{"formula": "TeAsCl", "sg": "P63mc", "case": "sheet, 1 layer", "xc": "HSE06+D3(BJ)", "remark": "doubtful", "electron affinity χ [eV]": 5.19}
{"formula": "Nb6PtGa", "sg": "I4/mmm", "case": "(100) face, 7.1 Å slab", "xc": "PET-MAD-S 1.6 (machine-learned potential)", "surface energy [J/m^2]": 2.20}
{"formula": "MgZn4O5", "sg": "Immm", "case": "(010) face, 4.3 Å slab", "xc": "TASK", "electron affinity χ [eV]": 2.08, "experiment": "Zn0.8Mg0.2O (P63mc): electron affinity = 3.7 eV (film, UPS and UV-vis Tauc gap)"}
{"formula": "LaPdCd", "sg": "P-62m", "case": "(10-10) face, 19.8 Å slab", "xc": "HSE06", "remark": "doubtful: it includes the strain energy of another functional's geometry", "surface energy [J/m^2]": 1.08}
{"formula": "Be2HgZnS4", "sg": "Cm", "case": "(010) surface, 9.2 Å film", "xc": "HSE06", "⟨d_NN⟩ [Å]": 2.148, "film thickness (nucleus to nucleus) [Å]": 8.206, "smallest interatomic separation [Å]": 2.027}
{"formula": "L12 TaCo3", "case": "Bi dopant on a Ta site (Bi_Ta), 1/8 substitution", "xc": "optB88-vdW", "DOS within ~0.4 eV of E_F [states/eV per atom]": 1.035}
{"formula": "Ru6IrAg", "sg": "P4/mmm", "case": "neutral Ir monovacancy (V_Ir), 32 atoms/cell", "xc": "r2SCAN", "average outward displacement of the defect's nearest neighbors [Å]": -0.061, "displacement d_max of the most displaced host atom [Å]": 0.088}
{"formula": "Au8Sn", "sg": "I4/mmm", "case": "(001) face, 6.1 Å slab", "xc": "HSE12", "DOS within ~0.2 eV of E_F [states/eV per atom]": 0.228}
{"formula": "ZrIrRhIn", "sg": "I-4m2", "case": "Cu dopant on an Ir site (Cu_Ir), 1/8 substitution", "xc": "PBEsol", "DOS within ~0.4 eV of E_F [states/eV per atom]": 0.381}
{"formula": "Mg2RhSi", "sg": "P6_3/mmc", "case": "(10-10) face, 7.2 Å slab", "xc": "r²SCAN+SOC", "remark": "doubtful: it includes the strain energy of another functional's geometry", "surface energy [J/m^2]": 1.70}
{"formula": "Pd10AgAu", "sg": "P4/mmm", "xc": "PBEsol", "DOS within ~0.4 eV of E_F [states/eV per atom]": 1.429, "mixing energy relative to Pd5Au and Pd5Ag in the P4/mmm structure [meV per atom]": -4.135}
{"formula": "Ti2NiAl", "sg": "I4/mmm", "case": "neutral Ni monovacancy (V_Ni), 32-site supercell, all Δμ = 0 relative to the elemental phases", "xc": "optPBE-vdW", "remark": "doubtful: it includes the strain energy of another functional's geometry", "defect formation energy [eV]": 1.22}
{"formula": "NaBa4B3N6", "sg": "Im-3m", "case": "C dopant on a N site (C_N), 1/12 substitution", "xc": "DSH", "cell spin magnetic moment [μ_B]": 1}
{"formula": "Sc6IrAg5", "sg": "Immm", "case": "Mg dopant on an Ag site (Mg_Ag) (site 1 of 3), 1/10 substitution", "xc": "HSE06", "DOS within ~0.4 eV of E_F [states/eV per atom]": 0.574}
{"formula": "CdZn2STe2", "sg": "C222", "case": "neutral Te-on-Cd antisite defect (Te_Cd), 24-site supercell, all Δμ = 0 relative to the elemental phases", "xc": "r²SCAN+D3(BJ)-ATM", "defect formation energy [eV]": 2.30}
{"formula": "SnGe3O8", "sg": "Pmmm", "case": "F dopant on an O site (F_O) (site 3 of 4), 1/32 substitution", "xc": "HSE06", "theoretical widest gap in the density of states around E_F [eV]": 2.682, "theoretical energy of the lowest unoccupied state relative to the highest occupied state [eV]": 0.000}